CsCuS6 (#2), based on the r²SCAN-rVV10 crystal structure / LC-ωPBE / calculated bandgap 6.82 eV; vs expt.: band gap = 2.2 eV
KCu3S2 (C2/m) / r²SCAN+rVV10 / cell length a 14.439 Å / unit cell dimension b 3.845 Å / c 8.159 Å / ∠(a, c) 113.00 degrees; vs expt.: a = 14.773, b = 3.946, c = 8.182 Å (single crystal, X-ray diffraction, on the paper's own axes)
BaFe2Se3 (#62) / r²SCANh / calculated bandgap 1.91 eV; vs expt.: band gap = 0.25 eV (single crystal, 300 K, optical conductivity onset from reflectivity)
C15 CeAl2 / vdW-DF-cx / enthalpy of formation -0.43 eV per atom; vs expt.: formation enthalpy = -175.73 kJ/mol (298 K)
Na3Sn2ClF6 (#167), single point on the r2SCAN geometry / r²SCAN with independent particles and HSE06's gap, where absorption reaches 1 per μm (remark: by direct transitions alone, 0.24 eV above the indirect gap) / calculated optical gap E_opt 4.47 eV; vs expt.: band gap = 3.88 eV (UV-vis-NIR diffuse reflectance)
CoP2 (#14) / r2SCAN meta-GGA / cell length a 5.519 Å / unit cell dimension b 5.523 Å / c 5.586 Å / ∠(a, c) 114.34 degrees; vs expt.: a = 5.55, b = 5.54, c = 5.61 Å (powder, on the paper's own axes)
tetragonal Mo2N / revPBE+D3 / total magnetic moment per atom 0.00 Bohr magnetons per atom
rock-salt SrO (Fm-3m) / PBE0 / calculated bandgap 5.53 eV; vs expt.: band gap = 5.7 eV